DFT results

DFT-PBEsol predicts that ZnMg4O5 [Immm, no. 71] has a lattice constant a of 2.989 Å, a lattice parameter b of 4.221 Å, a lattice parameter c of 14.93 Å, a density of 4.278 g/cm³, an average distance from each atom to its closest neighbor of 2.103 Å and a smallest interatomic separation of 2.093 Å.

DFT-PBEsol gives TiHfSr2O6 [P4/mmm, no. 123] a lattice constant a of 5.654 Å, a lattice parameter c of 4.033 Å, a density of 6.410 g/cm³, an average distance from each atom to its closest neighbor of 2.141 Å and a mean interatomic distance between strontium and its 12 nearest neighbouring atoms of 2.836 Å.

PBE+D3(BJ) gives MnBi2Se2Te2 [R3m] a lattice constant a of 4.162 Å, a lattice parameter c of 38.97 Å, a density of 7.549 g/cm³, an average distance from each atom to its closest neighbor of 2.867 Å and a mean interlayer distance of 12.99 Å.

PBE+D3(BJ) gives PtSnS4 [P2/m, no. 10] (under -2.25% of biaxial strain in the (001) plane ({10-10} on the underlying hexagonal axes)) a lattice constant a of 5.181 Å, a lattice parameter b of 3.547 Å and a lattice parameter c of 6.316 Å.

DFT-PBE predicts that PtPdGe2 [Pmc21] has a lattice constant a of 3.697 Å, a lattice parameter b of 6.248 Å, a lattice parameter c of 5.802 Å, a density of 11.07 g/cm³, an average distance from each atom to its closest neighbor of 2.514 Å and a smallest interatomic separation of 2.500 Å.

DFT-PBE predicts that B replacing Si (B_Si) in Sn3SiC4 [Amm2, no. 38] (16.7% B) has a lattice constant a of 3.458 Å, a lattice parameter b of 6.913 Å, a lattice parameter c of 9.819 Å, a ⟨d⟩ from the doped site to its 4 NNs of 1.847 Å and a volumetric strain based on volume per atom of -1.061 %.

DFT (LDA) gives Zn3CdMg2S6 [P3m1, no. 156] a lattice constant a of 3.863 Å and a lattice parameter c of 19.11 Å.

DFT-PBEsol gives Ba replacing La (Ba_La) in Fe2LaCeSi2 [P4mm, no. 99] (1 in 4) a lattice constant a of 4.032 Å, a lattice parameter c of 6.986 Å, a ⟨d⟩ from the doped site to its 10 NNs of 3.292 Å and a volumetric strain based on volume per atom of 2.386 %.

PBE+D3(BJ) gives Bi substituting for Sn in TiSnS3Se [P3m1] (1 in 4) a lattice constant a of 3.608 Å and a volumetric strain based on volume per atom of 1.571 %.

DFT-PBE gives trigonal Te [P3121] a lattice constant a of 4.513 Å and a lattice parameter c of 5.960 Å. As measured, Te (P3121) has a = 4.457, c = 5.927 Å (hexagonal).

DFT-PBEsol gives Cd replacing Al (Cd_Al) in Al4ZnMgO8 [I-4m2, no. 119] (1 in 8) a lattice constant a of 5.803 Å, a lattice parameter c of 8.234 Å, a ⟨d⟩ from the doped site to its 6 NNs of 2.181 Å and a volumetric strain based on volume per atom of 4.269 %.

DFT-PBE gives a two-dimensional crystal of BiSbTe3 a lattice constant a of 4.368 Å, a lattice parameter b of 7.575 Å, an average distance from each atom to its closest neighbor of 3.078 Å, a thickness between the outermost atoms of 7.493 Å and a mean interatomic distance between tellurium and its 3 nearest neighbouring atoms of 3.101 Å.

DFT-PBE predicts that TiHf5N6 [P-3m1, no. 164] has a lattice constant a of 3.183 Å and a lattice parameter c of 15.52 Å.

DFT-PBE predicts that AlSc3YN5 [R3m, no. 160] has a lattice constant a of 3.202 Å and a lattice parameter c of 39.03 Å.

DFT-PBEsol gives Au substituting for Ni in NiZnSb [F-43m] (1 in 8) a lattice constant a of 5.918 Å, a ⟨d⟩ from the doped site to its 8 NNs of 2.695 Å and a volumetric strain based on volume per atom of 3.195 %.

DFT-PBE gives Ga substituting for Zn (site 2 of 2) in MgZn3O4 [P-4m2] (1 in 12) a lattice constant a of 3.284 Å, a lattice parameter c of 9.207 Å, a ⟨d⟩ from the doped site to its 4 NNs of 1.915 Å and a volumetric strain based on volume per atom of 0.635 %.

DFT-PBEsol gives SnGeSe4 [P21/c, no. 14] a lattice constant a of 6.774 Å, a lattice parameter b of 6.658 Å, a lattice parameter c of 6.910 Å, a density of 5.434 g/cm³, an average distance from each atom to its closest neighbor of 2.566 Å and a β angle of the conventional unit cell of 95.91 deg.

DFT-PBE predicts that AlGaIn2O6 [P-6m2, no. 187] has a lattice constant a of 3.327 Å and a lattice parameter c of 12.11 Å.

PBE+D3(BJ) predicts that W2SSe3 [P2/m, no. 10] has a lattice constant a of 5.621 Å, a lattice parameter b of 3.249 Å, a lattice parameter c of 12.66 Å, a density of 9.148 g/cm³, an average distance from each atom to its closest neighbor of 2.470 Å and a β angle of the conventional unit cell of 90.51 deg.

DFT-PBEsol predicts that P replacing S (P_S) (next to 2 Ag, 1 As and 1 Hg) in laffittite (HgAgAsS3) (16.7% P) has a lattice constant a of 6.434 Å, a lattice parameter b of 11.39 Å, a lattice parameter c of 7.725 Å, a ⟨d⟩ from the doped site to its 4 NNs of 2.412 Å and a volumetric strain based on volume per atom of -0.922 %.

r2SCAN+rVV10 gives In replacing Mo (In_Mo) (next to 6 Se) in MoNbSSe3 [P3m1, no. 156] (1 in 6) a lattice constant a of 3.393 Å, a lattice parameter c of 25.58 Å, a ⟨d⟩ from the doped site to its 6 NNs of 2.753 Å and a volumetric strain based on volume per atom of 2.304 %.

DFT-PBE predicts that C replacing N (C_N) (site 1 of 2) in beta-Si3N4 [P63/m, no. 176] (1 in 16) has a lattice constant a of 7.678 Å, a lattice parameter c of 2.943 Å, a ⟨d⟩ from the doped site to its 3 NNs of 1.811 Å and a volumetric strain based on volume per atom of 1.322 %.

DFT (r2SCAN) predicts that vanadium replacing Ti in TiHfB4 [P6/mmm, no. 191] (1 in 4) has a lattice constant a of 3.079 Å, a lattice parameter c of 6.653 Å, a ⟨d⟩ from the doped site to its 12 NNs of 2.368 Å and a volumetric strain based on volume per atom of -1.109 %.

DFT-PBE gives CuAs2 [Pnnm, no. 58] a lattice constant a of 4.743 Å, a lattice parameter b of 6.047 Å, a lattice parameter c of 3.855 Å, a density of 6.410 g/cm³, an average distance from each atom to its closest neighbor of 2.469 Å and a smallest interatomic separation of 2.469 Å. Experimentally, CuAs2 (paxite, P21/c) has a density of 5.97 g/cm³ (calculated from X-ray cell).

DFT-PBEsol predicts that Al substituting for Ge (site 6 of 7) in SiMo4Ge7 [Pm] (7.14% Al) has a lattice constant a of 6.264 Å, a lattice parameter b of 3.417 Å, a lattice parameter c of 8.570 Å, a ⟨d⟩ from the doped site to its 8 NNs of 2.605 Å and a volumetric strain based on volume per atom of 0.001 %.

DFT-PBE predicts that Sn3CuZr5 [P63/mcm, no. 193] has a lattice constant a of 8.672 Å and a lattice parameter c of 5.889 Å. In the lab, it shows a = 8.6, c = 5.868 Å (X-ray diffraction).

DFT-PBE predicts that Hf substituting for Ti in TiTaMo4 [Amm2] (1 in 6) has a lattice constant a of 4.497 Å, a lattice parameter b of 3.198 Å, a lattice parameter c of 13.59 Å, a ⟨d⟩ from the doped site to its 14 NNs of 2.975 Å and a volumetric strain based on volume per atom of 0.791 %.

DFT-PBE gives P substituting for Se (site 2 of 3) in Hg2SSe [P3m1] (1 in 9) a lattice constant a of 4.322 Å, a lattice parameter c of 21.24 Å, a ⟨d⟩ from the doped site to its 4 NNs of 2.486 Å and a volumetric strain based on volume per atom of -0.967 %.

DFT-PBEsol gives In3P2As [P3m1, no. 156] a lattice constant a of 4.205 Å and a lattice parameter c of 10.30 Å.

DFT (LDA) gives Ta2O5 [Cmmm, no. 65] a lattice constant a of 3.822 Å, a lattice parameter b of 12.95 Å, a lattice parameter c of 3.848 Å, a density of 7.706 g/cm³, an average distance from each atom to its closest neighbor of 1.927 Å and a smallest interatomic separation of 1.895 Å. As measured, Ta2O5 (orthorhombic) has a density of 8.02 g/cm³ (theoretical density).

PBE+D3(BJ) gives Mo2S3Se [P2/m, no. 10] a lattice constant a of 5.502 Å, a lattice parameter b of 3.180 Å, a lattice parameter c of 12.27 Å, a density of 5.680 g/cm³, an average distance from each atom to its closest neighbor of 2.418 Å and a β angle of the conventional unit cell of 90.49 deg.

PBE+D3(BJ) gives ReMoS4 [Pm, no. 6] a lattice constant a of 5.461 Å, a lattice parameter b of 3.115 Å, a lattice parameter c of 6.273 Å, a density of 6.672 g/cm³, an average distance from each atom to its closest neighbor of 2.386 Å and a β angle of the conventional unit cell of 106.8 deg.